First-principles data

Q: What does GGA-PBEsol give for SnSiO4 in Cmmm (+0.5% uniaxial strain along [001])?
A: The volume per atom is 10.0 A^3/atom.

Task: estimate the PET-OMAD-S (machine-learned potential) result for SrHfO3 in P4/mbm, tetragonal (ε_biax = -1.5% in the (110) plane).
Answer: volume per atom 13.2 A^3/atom

Task: estimate the rev-vdW-DF2 result for TaCdSe2 in P-6m2, hexagonal.
Answer: volume per atom 23.7 A^3/atom

Q: What does rigid-ion Morse (force field) give for GeSi2O6 in C2, monoclinic?
A: The volume per atom is 13.7 A^3/atom.

Q: What does rev-vdW-DF2 give for ordered FeS0.5Se0.5 in P4/nmm, tetragonal (remark: doubtful)?
A: The volume per atom is 17.0 A^3/atom.

Task: estimate the SevenNet-0+D3(BJ) (machine-learned potential) result for Sb2OSe2 in P4/nmm, tetragonal (-1% uniaxial deformation along [100]).
Answer: volume per atom 22.0 A^3/atom

Task: estimate the EAM (force field) result for W3Ag in P2/m.
Answer: volume per atom 16.6 A^3/atom

Task: estimate the PET-OMat-S (machine-learned potential) result for EuZn2Ge2 in P4/nmm, tetragonal.
Answer: volume per atom 20.1 A^3/atom

Q: What does GGA-PBE give for Cd7S2Se5 in Immm, orthorhombic (Immm atomic arrangement with 43% mixed pairs)?
A: The volume per atom is 22.8 A^3/atom.

Task: estimate the GGA-PBEsol result for NaLiTa2O6 in R32.
Answer: volume per atom 11.3 A^3/atom

Q: What does GGA-PBEsol give for ordered Sn0.75Ge0.75Si1.5N4 in P1, triclinic?
A: The volume per atom is 12.4 A^3/atom.

Task: estimate the r²SCAN result for TaW in Cmmm, orthorhombic.
Answer: volume per atom 16.8 A^3/atom

Q: What does GGA-PBEsol give for ordered ZrGe0.5Si0.5O4 in I-4, tetragonal (ε_biax = +1.5% in the (110) plane)?
A: The volume per atom is 10.3 A^3/atom.

Task: estimate the GGA-PBEsol result for PbCd4Te5 in C2/m, monoclinic.
Answer: volume per atom 28.1 A^3/atom

Q: What does rev-vdW-DF2 give for ordered Ge0.2Si0.8C in R3m, rhombohedral?
A: The volume per atom is 11.8 A^3/atom.

Task: estimate the WC result for TiAg in Pm-3m, cubic.
Answer: volume per atom 17.0 A^3/atom
In the lab, TiAg (P4/mmm) shows a volume of 17.17 Å³/atom (diffraction).

Task: estimate the r²SCAN result for MgCo2O4 in Pmmn, orthorhombic (ε_biax = -3.6% in the (100) plane).
Answer: volume per atom 9.0 A^3/atom

Task: estimate the optB88-vdW result for α-AgF2 (ε_biax = +2% in the (001) plane).
Answer: volume per atom 14.3 A^3/atom
Experimentally, unstrained AgF2 (Pbca) has a volume of 13.59 Å³/atom (diffraction).

Q: What does r²SCAN give for Sn2GeSi in P-4m2 (+0.5% uniaxial strain along [110])?
A: The volume per atom is 28.0 A^3/atom.

Q: What does PET-OMat-S (machine-learned potential) give for ordered Hg0.5Zn0.5S in P3m1, trigonal?
A: The volume per atom is 23.4 A^3/atom.

Task: estimate the MEAM (force field) result for Fe3Co2Mn in P-3m1, trigonal (ε_biax = +1.5% in the (0001) plane).
Answer: volume per atom 12.0 A^3/atom

Task: estimate the r2SCAN+rVV10 result for Au in Im-3m, cubic.
Answer: volume per atom 17.4 A^3/atom
Measurements on Au (Fm-3m) find a volume of 16.96 Å³/atom (diffraction).

Task: estimate the r²SCAN result for Zr2Nb3C2N3 in R3m (+1% biaxial strain in the (11-20) plane).
Answer: volume per atom 11.7 A^3/atom

Task: estimate the MACE-MPA-0 (machine-learned potential) result for Fe2MnPt3Ni2 in Pmmm, orthorhombic.
Answer: volume per atom 13.5 A^3/atom